Simulation summary

vacancy-ordered double perovskite Rb2PtCl6 by DFT-PBEsol -> mean electronic relative permittivity 3.355, long-wavelength refractive index (mean over directions) 1.832, birefringence (extraordinary less ordinary index) 0.000; vs lab value: refractive index = 1.817 (powder, at 589 nm, grain immersion in white light)